r2SCAN+rVV10 predicts that KVCl<sub>6</sub> (R-3, rhombohedral) has a calculated bandgap of 1.1 eV.
r2SCANh predicts that Ba<sub>2</sub>SrCa<sub>2</sub>Ge<sub>2</sub>N<sub>6</sub> (C2/c, monoclinic) has a calculated bandgap of 2.6 eV.
DFT-r2SCAN predicts that La12Ni5Bi (Immm) has a calculated bandgap of 0.0 eV.
DFT-HSE06 gives Sr<sub>2</sub>Al<sub>2</sub>TiGeO<sub>6</sub>(BO<sub>3</sub>)<sub>2</sub> (R-3, rhombohedral) a calculated bandgap of 4.3 eV.
DFT-HSE06 gives K2Na2ScIn3O8 (R-3m) a calculated bandgap of 4.0 eV.
DFT-HSE06 gives RbBiO<sub>2</sub> (Pbcm, orthorhombic) a calculated bandgap of 3.7 eV.
DFT-HSE06 gives Zr<sub>4</sub>O<sub>5</sub>N<sub>2</sub> (I4cm, tetragonal) a calculated bandgap of 3.6 eV.
DFT-r2SCAN predicts that Fe<sub>2</sub>BeSi<sub>3</sub> (P-3m1, trigonal) has a calculated bandgap of 0.0 eV.
In experiments on BaNb2O6 (C2221), the band gap is 3.77 eV (powder, diffuse reflectance). G0W0 with spin-orbit coupling gives barium metaniobate (R3m, rhombohedral) a calculated bandgap of 3.7 eV.
r2SCAN+rVV10 gives LiMg<sub>7</sub>HgAu<sub>3</sub>Al<sub>4</sub>O<sub>16</sub> (P2/m, monoclinic) (without spin polarization) a calculated bandgap of 1.5 eV.
DFT-PBEsol predicts that MgCoGe (P4/nmm, tetragonal) has a calculated bandgap of 0.0 eV.
DFT-HSE06 gives Al<sub>3</sub>O<sub>3</sub>N (R-3m, rhombohedral) a calculated bandgap of 5.9 eV.
r2SCAN+rVV10 predicts that MgCd<sub>2</sub>P<sub>2</sub> (P-3m1, trigonal) has a calculated bandgap of 0.7 eV.
DFT-r2SCAN gives orthorhombic perovskite CaCoO<sub>3</sub> (Pnma, orthorhombic) a calculated bandgap of 0.0 eV.
G0W0 with spin-orbit coupling gives MgIn<sub>3</sub>Sb<sub>3</sub>Te (R3m, rhombohedral) a calculated bandgap of 0.8 eV.
DFT-r2SCAN predicts that TlAgBi<sub>2</sub>SnS<sub>5</sub> (R3m, rhombohedral) has a calculated bandgap of 0.5 eV.